Calculated properties

We ran DFT (PBE) on GeSi₃C₃Sn (space group P3m1) (remark: without LO-TO splitting) and found that its top zone-centre optical mode is 784 cm⁻¹.
When neutral Cu at an interstitial site (Cuᵢ) in ordered GaTe₀.₅Se₀.₅ (space group P-3m1) (calculated in a cell of 32 atoms) is calculated with PBE+D3(BJ), the displacement d_max of the most displaced host atom is 0.318 angstrom.
We ran DFT (PBE) on a (110)-oriented beta-gallium nitride surface (6.4 Å thick) and found that its ionization potential is 5.76 eV. As measured, GaN (P63mc) has an ionisation energy of 7.5 eV (p-type; sum of electron affinity and band gap).
We ran DFT-LDA on the (100) surface of WNb (space group Cmmm) (8.0 Å film) and found that its work function Φ is 4.19 eV.
We ran r2SCAN+rVV10 on an isolated sheet of WSSe (space group R3m) (2L) (remark: doubtful) and found that its electron affinity is 4.60 eV.
When AlCu₄ (space group R-3m) is calculated with r2SCAN meta-GGA, the computed bandgap energy is 0.00 eV.
We ran DFT (PBE) on a (100)-oriented AlGa₂AsSb₂ surface (space group Imm2) (6.4 Å thick) (remark: doubtful: the gap is so narrow that the bands may be crossed or inverted) and found that its computed bandgap energy is 0.05 eV.
When a (10-10)-oriented wurtzite zinc oxide surface (space group P6₃mc) (8.5 Å thick) is calculated with r2SCAN meta-GGA, the electron affinity is 4.66 eV. Experiment gives it an electron affinity of 4.6 eV (single crystal, (10-10) face, sputtered and annealed, extrapolated to time zero after annealing, ARUPS).
We ran DFT (PBEsol) on the (100) surface of matlockite (PbFCl) (space group P4/nmm) (10.2 Å film) and found that its ionization potential is 6.38 eV.
We ran vdW-DF on 4H-tin disulfide (space group P6₃mc) and found that its computed maximum gap around the Fermi energy is 1.066 eV and its computed energy gap between occupied and unoccupied states is 1.066 eV. As measured, it has a band gap of 2.22 eV (4-layer polytype, optical absorption).
When O at the P position (O_P) (site 3 of 3) in ordered Ta₀.₂₅Nb₀.₇₅P (space group C2) (1/16 substitution) is calculated with DFT (PBEsol) (remark: doubtful), the computed energy gap between occupied and unoccupied states is 0.000 eV.
When the (001) face of vanadium dioxide(R) (5.6 Å thick) is calculated with DFT (PBEsol), the electronic density of states near the Fermi level (within about 0.2 eV) is 0.490 states/eV per atom, the spin polarization near E_F is 93.28 % and the maximum local spin moment is 0.808 μB.
When neutral O at an interstitial site (Oᵢ) in NbTaCN (space group R3m) (pure-element reservoirs, 28-atom supercell) is calculated with r2SCAN meta-GGA (remark: doubtful: it includes the strain energy of another functional's geometry), the ΔE_f is 1.61 eV.
When MnK₂Te₂ (space group Ibam) is calculated with PET-OMat-S (machine-learned potential), the V/N is 37.5 Å^3/atom. Experiment gives it a volume of 36.25 Å³/atom (diffraction).
When Bi2O2Te (space group I4/mmm) is calculated with DFT-LDA, the electronic density of states near the Fermi level (within about 0.2 eV) is 0.044 states/eV per atom.
When a neutral Zr vacancy defect (Vac_Zr) in reidite (zirconium silicate) (calculated in a cell of 24 atoms) is calculated with DFT (PBE), the net magnetic moment of the simulation cell (spin only) is 3.999 μB and the maximum local spin moment is 0.465 μB.
When a (110)-oriented AlCu₂Ag₂ surface (space group I4mm) (4.2 Å thick) is calculated with PBE+D4 (remark: doubtful: it includes the strain energy of another functional's geometry), the surface energy is 1.55 J m-2.
We ran DFT (PBEsol) on ordered W₀.₅Mo₀.₅Si₂ (space group Imma) and found that its electronic density of states near the Fermi level (within about 0.4 eV) is 0.120 states/eV per atom, its G_H is 196.3 GPa and its Young's modulus E in the Hill approximation is 456.8 GPa.
We ran DFT (PBEsol) on a (111)-oriented L12 Pt₃Mn surface (8.9 Å thick) and found that its work function Φ is 5.34 eV.
When a (110)-oriented ordered In₀.₅Al₀.₅Sb surface (space group I-42d) (4.5 Å thick) is calculated with PET-OMat-S (machine-learned potential), the surface energy is 0.37 J m-2.
We ran r2SCAN meta-GGA on Hf substituting for Ti (site 2 of 2) in Ti3TaSi8 (space group C222) (1 in 6) (remark: doubtful: it includes the strain energy of another functional's geometry) and found that its substitutional energy is 0.32 eV.
When CSi₃ (space group R3m) is calculated with DFT (PBEsol), the V/N is 14.3 Å^3/atom.
When a (11-20)-oriented VGaC₂ surface (space group P3m1) (6.7 Å thick) is calculated with DFT (PBEsol) (remark: doubtful), the surface energy is 1.22 J m-2.
When Nb at the Hf position (Nb_Hf) in HfZr₂SiO₈ (space group Cmmm) (1/4 substitution) is calculated with HSE06@PBE, the computed maximum gap around the Fermi energy is 2.199 eV, the computed energy gap between occupied and unoccupied states is 2.044 eV, the net magnetic moment of the simulation cell (spin only) is 1 μB and the maximum local spin moment is 0.660 μB.